MgRh2PdB (space group P4/mmm), neutral Rh-on-Mg antisite, 30-atom cell, from the pure elements by HSE06 (remark: doubtful: it includes the strain energy of another functional's geometry) → defect formation energy 2.65 eV
BaMg2S3 (space group Immm), neutral Mg vacancy (VMg), 30-atom supercell by vdW-DF2 (remark: doubtful: the moment doesn't fit the electron count, so bands are partly filled on this k-mesh) → net spin moment of the cell 1.636 μB, largest spin moment on one atom 0.207 μB
Sr5N2S2 (space group C2/m), (010)-oriented surface, thickness t = 9.7 Å by r2SCAN → surface energy 0.65 J/m2
Hf2WGa3 (space group R-3m) by r2SCAN → energy of formation -0.37 eV/atom
Sn4BiTe5 (space group I4/m), (110)-oriented surface, thickness t = 21.1 Å by r2SCAN → surface energy 0.24 J/m2
InGa2Sb3 (space group C2), Hg substituting for In, 1 in 6 by PBEsol → density of states within about 0.4 eV of the Fermi level 0.390 states/eV per atom
WNi2, (110) thin film, ≈11-Å-thick layer, film plane {111} in the underlying cubic frame, outermost Ni exchanged for Co by r2SCAN → calculated band gap 0.00 eV
NaMoCl6 (space group R-3), neutral Na antisite on the Mo site (NaMo), supercell size: 32 atoms, reference: pure elements by r2SCAN → defect formation energy 4.69 eV
Ga3AlNP3 (space group Pmm2), In substituting for Al, 1 in 4 by MACE-MPA-0 (machine-learned potential) → substitution energy 1.26 eV
Si5C3 (space group I-42m), neutral C vacancy (VC) (site 1 of 2), 40-atom supercell by r2SCAN → net spin moment of the cell 2 μB, largest spin moment on one atom 0.094 μB
HgCoC4N4S4 (space group I-4), B substituting for C, 12.5% B by r2SCAN → lattice constant a 11.07 Å, lattice constant c 4.645 Å, mean distance from the doped site to its nearest neighbour 1.296 Å, change in volume per atom 0.815 %
Zn3Ga3Al (space group R-3), neutral interstitial He (He_i), supercell size: 28 atoms, reference: pure elements by HSE06 (remark: doubtful: it includes the strain energy of another functional's geometry) → defect formation energy 2.27 eV
ZrTiAs (space group I4/mmm), (100)-oriented surface, thickness t = 7.5 Å by HSE06 (remark: doubtful: it includes the strain energy of another functional's geometry) → surface energy 2.08 J/m2
WMo2CrN4 (space group P-6m2), P on the N site (PN) (next to 3 Mo and 3 W), 1/16 substitution by PBEsol → density of states within about 0.4 eV of the Fermi level 0.555 states/eV per atom
GdCrO3 (space group Pnma), Cl substituting for O (4-fold site), 1 in 24 by PBEsol (remark: not the ground state) → calculated widest gap near the Fermi level 0.500 eV, calculated gap between filled and empty levels 0.000 eV; vs measured: GdCrO3 (Pnma): optical gap 3.21 eV (from a Tauc plot for a direct gap, at an unstated temperature, by diffuse reflectance, on a powder)
Ga2SiSe (space group I-42d), (110)-oriented surface, thickness t = 6.0 Å by PBEsol → electron affinity 4.88 eV